compound; symmetry; system; method; remark; result; experiment
CoNi5Si3; I-4m2; -; HSE12s; -; calculated band gap 0.00 eV; -
Al4CO4; No. 36; under uniaxial strain of +1% in the [100] direction, other dimensions fixed; r2SCANh; -; calculated band gap 5.01 eV; -
Pb2Zn2SSe3; P3m1; -; r²SCAN; -; energy of formation -0.61 eV/atom; -
Pt2Pd3; I4/mmm; -; MACE-MPA-0 (machine-learned potential); without LO-TO splitting; top optical phonon 196 cm-1; -
Co2B; I4/mcm; +0.5% uniaxial strain along [110]; HSE06; doubtful; volume 8.7 Å³/atom; unstrained Co2B (I4/mcm): volume = 8.85 Å³/atom (diffraction)
SrZrFe4Ge4; No. 12; -; LDA; -; net moment 0.66 μB/atom; -
Y3Co2In3; No. 189; -; WC; -; density of states within about 0.2 eV of the Fermi level 0.872 states/eV per atom; -
Fe2B; No. 140; at a pressure of 1.5 GPa; LDA; -; "density of states within about 0.2 eV of the Fermi level 0.884 states/eV per atom; spin polarisation near the Fermi level -5.34 %; largest spin moment on one atom 1.555 μB"; Fe2B (tetragonal CuAl2-type, I4/mcm) at ambient pressure: ordered moment = 1.9 μB (for Fe)